Computed values

compound; symmetry; system; functional; remark; result; experiment
tetragonal ZnN2; I4/mmm, No. 139; -; GGA-PBEsol; -; volume 16.7 Å³/atom; -
rhombohedral TlErSeTe; R3m, No. 160; -; GGA-PBE; -; magnetic moment 0.69 μB/atom; -
InSbOF5; C2/m; +2.25% shear strain between [001] and [010]; GGA-PBEsol; -; "energy relative to the unstrained cell 0.272 meV/atom; shear stress 0.253 GPa"; -
rhombohedral VLi7O6; R3, No. 146; -; GGA-PBEsol; -; volume 8.5 Å³/atom; -
hexagonal InIrTh; P-62m, No. 189; -; GGA-PBEsol; without LO-TO splitting; highest zone-center phonon 177 cm-1; -
CuBiO2; P4mm; -; PBE+D3(BJ); -; elastic Debye temperature 215.6 K; -
CdHgZn2S4; P3m1; P3m1 order with 10% unlike pairs; GGA-PBEsol; -; formation energy -0.58 eV/atom; -
rhombohedral CsO3Br; R3m, No. 160; -; r2SCAN meta-GGA; -; hole mass (harmonic mean over directions) 2.158 m_e; -
MgZnSc4O8; F-43m; -; SevenNet-l3i5 (machine-learned potential); without LO-TO splitting; highest zone-center phonon 588 cm-1; -
PdRuSi; P-62m; -; GGA-PBEsol; -; formation energy -0.43 eV/atom; -
KSn3P3; Pnma; -1.2% uniaxial strain along [010]; GGA-PBE; -; calculated smallest direct gap 1.238 eV; -
orthorhombic ordered In0.75Ga0.25P0.25As0.75; Pmm2, No. 25; biaxially strained by -3% in the (001) plane, cell otherwise fixed; GGA-PBEsol; doubtful: the gap is so narrow that the bands may be inverted; hole mass (harmonic mean over directions) 0.046 m_e; -
orthorhombic PbO; Pmn21, No. 31; -; DFT-LDA; doubtful; lowest optical phonon at the zone centre (negative if imaginary) 52.91 cm⁻¹; -
tetragonal Ni6CoMn; P4/mmm, No. 123; -; DFT-LDA; -; magnetic moment 1.08 μB/atom; -
monoclinic Sb6C5Se5; Cm, No. 8; -; DFT-LDA; -; volume 21.0 Å³/atom; -
trigonal Zn2MgO3; P3m1, No. 156; (10-10) plane strained biaxially by +1.5%; HSE06@PBE; -; calculated band gap 2.89 eV; Zn2MgO3 (alloy, P63mc): band gap 3.99 eV (film, optical transmission)
monoclinic SnCu2S3; Cc, No. 9; (001) plane strained biaxially by -2.4%; r2SCAN meta-GGA; -; "longest distance from Cu to its first shell of neighbours 2.300 Å; strain normal to the (001) plane 1.892 %"; -
monoclinic Cr2TiMoN4; P2/m, No. 10; -; GGA-PBEsol; -; magnetic moment 0.50 μB/atom; -
alpha-GaPO4; -; -; GGA-PBEsol; doubtful: the differences between the cells may be largely numerical noise or rounding; electron effective mass 0.54 m_e; -
AlSb; -; (111) plane strained biaxially by +1%; GGA-PBE; -; volume 30.6 Å³/atom; unstrained AlSb (F-43m): volume 28.86 Å³/atom (diffraction)
tetragonal NbAlO4; P-4m2, No. 115; at 6 GPa; optB88-vdW; doubtful; electron effective mass 0.75 m_e; -
tetragonal Pb4InTe5; I4/mmm, No. 139; -; r2SCAN meta-GGA; -; volume 34.1 Å³/atom; -
AgAl; P-6m2; -1.6% biaxial strain in the (0001) plane; revPBE+D3(BJ)+SOC; -; "density of states within about 0.2 eV of the Fermi level 0.219 states/eV per atom; mean Fermi velocity 9.883 10⁵ m/s"; -
cubic BaInH3; Pm-3m, No. 221; -; SevenNet-0 (machine-learned potential); -; formation energy -0.14 eV/atom; -
monoclinic SnRu2SeS2; Pc, No. 7; +3% uniaxial strain parallel to [010]; r2SCAN meta-GGA; doubtful: the gap is so narrow that the bands may be crossed or inverted; calculated smallest direct gap 0.050 eV; -
MgO; -; at 6 GPa; r2SCAN meta-GGA; -; melting point 3938 K; MgO (Fm-3m) at ambient pressure: melting point 2800 °C (approximate)
Co2P; Pnma; +2.4% biaxial strain in the (100) plane; DFT-LDA; doubtful; density of states within about 0.4 eV of the Fermi level 0.852 states/eV per atom; -
tetragonal SnTiBa2O6; P4/mmm, No. 123; (001) plane strained biaxially by +3%; DFT-LDA; -; calculated band gap 1.58 eV; -
orthorhombic Hf3Sn3N8; Imm2, No. 44; -; MACE-MPA-0 (machine-learned potential); -; "shear modulus (Hill average) 72.52 GPa; Young's modulus (Hill average) 189.5 GPa; Poisson's ratio (Hill average) 0.307; longitudinal speed of sound in a polycrystal 5.402 km/s; transverse speed of sound in a polycrystal 2.852 km/s; elastic Debye temperature 400.1 K"; -
rhombohedral CoAgO2; R-3m, No. 166; fixed NaCoO2 cell; HSEsol; doubtful: the step to a band edge, which was taken from another method's bands, may not hold here; calculated band gap 2.66 eV; -
orthorhombic MnScSr2O5F; Pmmm, No. 47; -; GGA-PBE; not the ground state; largest spin moment on one atom 2.372 μB; -
cubic RuPbO3; Pm-3m, No. 221; -; SevenNet-0 (machine-learned potential); -; formation energy -0.93 eV/atom; -